We ran PBEsol + SOC on Zr₂HfN₃ (P3̄m1) and found that its resistivity at room temperature with current parallel to a is 12 μΩ-cm and its resistivity parallel to c at room temperature is 13 μΩ-cm. We ran r²SCAN on PtDySi (Pnma) and found that its resistivity at room temperature with current parallel to a is 51 μΩ-cm, its electrical resistivity along the b axis at room temperature is 23 μΩ-cm and its resistivity parallel to c at room temperature is 41 μΩ-cm. We ran PBEsol + SOC on Hf4AlSnC2 (P-6m2) and found that its resistivity at room temperature with current parallel to a is 14 μΩ-cm and its resistivity parallel to c at room temperature is 30 μΩ-cm. When ZnY₄Te₃ (Cmmm) is calculated with PBEsol + SOC, the resistivity at room temperature with current parallel to a is 35 μΩ-cm, the electrical resistivity along the b axis at room temperature is 44 μΩ-cm and the resistivity parallel to c at room temperature is 56 μΩ-cm. When CaSb₂ (P2₁/m) is calculated with PBEsol + SOC, the resistivity at room temperature with current parallel to a is 26 μΩ-cm, the electrical resistivity along the b axis at room temperature is 130 μΩ-cm and the resistivity parallel to c at room temperature is 26 μΩ-cm. When Nb5Ge3 (I4/mcm) is calculated with r²SCAN, the resistivity at room temperature with current parallel to a is 34 μΩ-cm and the resistivity parallel to c at room temperature is 36 μΩ-cm. Measurements on it find a resistivity of 118.2 μΩ cm. We ran PBEsol + SOC on AlZn₂Rh₄Hf (P4/mmm) and found that its resistivity at room temperature with current parallel to a is 8.9 μΩ-cm and its resistivity parallel to c at room temperature is 7.6 μΩ-cm. We ran r²SCAN on PdNdP (P6₃/mmc) and found that its resistivity at room temperature with current parallel to a is 33 μΩ-cm and its resistivity parallel to c at room temperature is 130 μΩ-cm. When L10 PtMn is calculated with PBEsol, the resistivity at room temperature with current parallel to a is 10 μΩ-cm and the resistivity parallel to c at room temperature is 13 μΩ-cm. In the lab, it shows a resistivity of 21 μΩ cm (polycrystal, 300 K). We ran r²SCAN on Ga₅RhSc (P4/mmm) and found that its resistivity at room temperature with current parallel to a is 15 μΩ-cm and its resistivity parallel to c at room temperature is 22 μΩ-cm. We ran r²SCAN on NiLuGe₂ (Cmcm) and found that its resistivity at room temperature with current parallel to a is 21 μΩ-cm, its electrical resistivity along the b axis at room temperature is 47 μΩ-cm and its resistivity parallel to c at room temperature is 22 μΩ-cm. We ran r²SCAN on TiW (Amm2) and found that its resistivity at room temperature with current parallel to a is 34 μΩ-cm, its electrical resistivity along the b axis at room temperature is 22 μΩ-cm and its resistivity parallel to c at room temperature is 31 μΩ-cm. We ran r²SCAN on Ga₃Nb (I4/mmm) and found that its resistivity at room temperature with current parallel to a is 25 μΩ-cm and its resistivity parallel to c at room temperature is 26 μΩ-cm. When AgMn₂Ti₃ (P4/mmm) is calculated with r²SCAN, the resistivity at room temperature with current parallel to a is 30 μΩ-cm and the resistivity parallel to c at room temperature is 28 μΩ-cm. We ran r²SCAN on HfGeS (P4/nmm) and found that its resistivity at room temperature with current parallel to a is 15 μΩ-cm and its resistivity parallel to c at room temperature is 160 μΩ-cm. We ran r²SCAN on Al₃Y₅C₄ (P4/mbm) and found that its resistivity at room temperature with current parallel to a is 130 μΩ-cm and its resistivity parallel to c at room temperature is 60 μΩ-cm. When NiAs-type CrTe is calculated with PBEsol, the resistivity at room temperature with current parallel to a is 45 μΩ-cm and the resistivity parallel to c at room temperature is 22 μΩ-cm. Experimentally, it has a resistivity of 500 μΩ cm (B8_1 (NiAs type), 298 K). When orthorhombic WP₂ is calculated with r²SCAN, the resistivity at room temperature with current parallel to a is 34 μΩ-cm, the electrical resistivity along the b axis at room temperature is 47 μΩ-cm and the resistivity parallel to c at room temperature is 26 μΩ-cm. When Rh₂Si (Pnma) is calculated with r²SCAN, the resistivity at room temperature with current parallel to a is 60 μΩ-cm, the electrical resistivity along the b axis at room temperature is 63 μΩ-cm and the resistivity parallel to c at room temperature is 42 μΩ-cm. When Zn₁₂Er (I4/mmm) is calculated with r²SCAN, the resistivity at room temperature with current parallel to a is 13 μΩ-cm and the resistivity parallel to c at room temperature is 7.1 μΩ-cm. We ran PBEsol on Ni3Cu (Pmmm) and found that its resistivity at room temperature with current parallel to a is 2.3 μΩ-cm, its electrical resistivity along the b axis at room temperature is 2.4 μΩ-cm and its resistivity parallel to c at room temperature is 2.5 μΩ-cm. We ran PBEsol + SOC on ZrNi₂Sb (P6₃/mmc) and found that its resistivity at room temperature with current parallel to a is 40 μΩ-cm and its resistivity parallel to c at room temperature is 150 μΩ-cm. We ran r²SCAN on Ti2GeSi3 (C2221) and found that its resistivity at room temperature with current parallel to a is 12 μΩ-cm, its electrical resistivity along the b axis at room temperature is 13 μΩ-cm and its resistivity parallel to c at room temperature is 13 μΩ-cm. When GaNb₂C MAX phase (P6₃/mmc) is calculated with r²SCAN, the resistivity at room temperature with current parallel to a is 19 μΩ-cm and the resistivity parallel to c at room temperature is 52 μΩ-cm.